Computed values

crystal	space group	functional	mean atomic volume [Å³ per atom]	experiment
Ba4ZrTaRu2O12	R-3m, #166	DFT (PBEsol)	14.0	-
TaNb3P8	P1	DFT (r2SCAN)	16.0	-
Hf4TaNb3N4	I4mm, #107	DFT (PBEsol)	13.8	-
CsRbOsO4	I-4, #82	DFT (LDA)	24.0	-
ordered Ba0.5Sr0.5O2	Pmmm, #47	DFT (PBEsol)	16.5	-
LaCuO3	R-3c	DFT (PBEsol)	11.3	volume 11.54 Å³/atom (diffraction)
Ni12Zn3Ge	Im-3m, #229	DFT (PBEsol)	10.9	-
ZrPt5Zn4	P4/mmm, #123	PET-OMAD-S (machine-learned potential)	14.6	-
ZnGa4As4S	R3m, #160	DFT (PBEsol)	22.0	-
HgIn2PbI3Cl	Cm, #8	DFT (r2SCAN)	36.3	-
BiNbO4 (bismuth niobate)	Cmc2_1, #36	DFT (PBEsol)	13.7	BiNbO4 (P-1): volume 13.55 Å³/atom (diffraction)
SiC	Cmc21	DFT (PBEsol)	10.4	volume 10.35 Å³/atom (292 K, diffraction)